PBE predicts that Cs2TlBiBr6 (space group #225) (under biaxial strain of -2.25% in the (001) plane) has a cell volume per atom of 43 A^3/atom.
PBEsol predicts that MgLi (space group R-3m) has a density of 1.242 g/cm³, an average nearest-neighbor distance of 3.084 Å, a length of lattice vector a of 3.084 Å, a c lattice constant of 15.21 Å and a mean bond length between the Li site and its 12 nearest neighbours of 3.091 Å.
r2SCAN+rVV10 gives WReS4 (space group P-6m2) (at 6 GPa) a length of lattice vector a of 3.130 Å, a c lattice constant of 11.64 Å, a density of 8.380 g/cm³ and an average nearest-neighbor distance of 2.386 Å.
r²SCAN predicts that KZn2BO3Cl2 (space group #155) (+1.6% (0001) biaxial strain, out-of-plane dimension fixed) has a theoretical Eg^dir of 4.731 eV.
PBEsol predicts that ordered Al1.5Ga0.5O3 (space group #148) (50% unlike-species pairs, R-3 ordering) has a cell volume per atom of 9 A^3/atom.
MACE-MPA-0 (machine-learned potential) predicts that aluminum nitride has a bulk modulus of 176 GPa. In experiments on it, the bulk modulus is 201 GPa.
MS2 gives KNaBeF4 (space group #173) a theoretical band gap of 6.7 eV.
MACE-MPA-0 (machine-learned potential) gives RuFe (space group Cm) (+1% biaxial strain in the (001) plane) a ΔE vs. the undeformed cell of 1.846 meV atom⁻¹ and a mean in-plane stress σ∥ (positive = tensile) of 2.263 GPa.
r2SCAN+D3(BJ) gives tetragonal BaTiO3 (space group P4mm) (+2.4% biaxial strain in the (100) plane) (remark: without LO-TO splitting) a top zone-centre optical mode of 576 cm-1. Experimentally, unstrained BaTiO3 (P4mm) has a highest zone-centre phonon of 515 cm⁻¹ (single crystal, Raman).
Tersoff (force field) predicts that BeO (space group P42/mnm) (+2% biaxial strain in the (001) plane, other dimensions held) has a ΔE vs. the undeformed cell of 9.688 meV atom⁻¹ and a mean in-plane stress σ∥ (positive = tensile) of 8.943 GPa.
r²SCAN predicts that GaAl2P3 (space group P3m1) has a cell volume per atom of 20 A^3/atom.
HSE06@PBE gives lutetium niobate (space group #65) a theoretical Eg^dir of 4.329 eV.
PBE predicts that TaMo3Se8 (space group #187) (remark: doubtful: it includes the strain energy of another functional's geometry) has a ΔHf of -0.7 eV/atom.
PBEsol predicts that TaW3S7Te (space group #8) (remark: doubtful: it includes the strain energy of another functional's geometry) has a ΔHf of -0.9 eV/atom.
PBEsol gives rutile GeO2 (space group P42/mnm) (+1% biaxial strain in the (001) plane) a cell volume per atom of 10 A^3/atom. Measurements on unstrained GeO2 (P42/mnm) find a volume of 9.20 Å³/atom (diffraction).
PET-OMAD-S+D3(BJ) (machine-learned potential) predicts that CuAu-ordered Al0.5Ga0.5As (space group #115) ([100] axis strained uniaxially by -0.5%) has a ΔE vs. the undeformed cell of 0.168 meV atom⁻¹ and a tension-positive uniaxial stress of -0.497 GPa.